DFT results

At the LDA level, delafossite AgInO2 (R-3m) (+2.4% uniaxial strain along [1-100], other dimensions held) (remark: without LO-TO splitting) shows a highest zone-center phonon frequency of 611 cm-1. Experimentally, unstrained AgInO2 (3-layer polytype, R-3m) has a highest zone-centre phonon of 614 cm⁻¹ (powder, Raman).
At the MACE-MPA-0+D3(BJ) (machine-learned potential) level, SrGa4O7 (C2/c) (+1.6% uniaxial strain along [001], other dimensions held) (remark: without LO-TO splitting) shows a highest zone-center phonon frequency of 759 cm-1.
At the HSEsol level, tetragonal Ta₂AuAl intermetallic (P4/mmm, #123) (remark: without LO-TO splitting) shows a highest zone-center phonon frequency of 362 cm-1.
At the r2SCAN level, tetragonal Fe₂Ni₃Ag intermetallic (P4/mmm, #123) (remark: doubtful: it relaxed to a cell whose proportions differ from the given one's by over 8%; without LO-TO splitting) shows a highest zone-center phonon frequency of 269 cm-1.
According to PET-OMAD-S (machine-learned potential), MgCd4Se5 (I-4m2) (remark: without LO-TO splitting) has a highest zone-center phonon frequency of 291 cm-1.
According to PBEsol, tetragonal magnesium vanadium germanide MgVGe (P4/nmm, #129) (under 4 GPa pressure) (remark: without LO-TO splitting) has a highest zone-center phonon frequency of 316 cm-1.
According to PET-OMat-S (machine-learned potential), RhCuGa2 (I-4m2) (on the lattice of CoCuGa2) (remark: without LO-TO splitting) has a highest zone-center phonon frequency of 247 cm-1.
At the r2SCAN+D3(BJ) level, tetragonal KNa₂SbO₄ (I4̄2m, #121) (remark: without LO-TO splitting) shows a highest zone-center phonon frequency of 723 cm-1.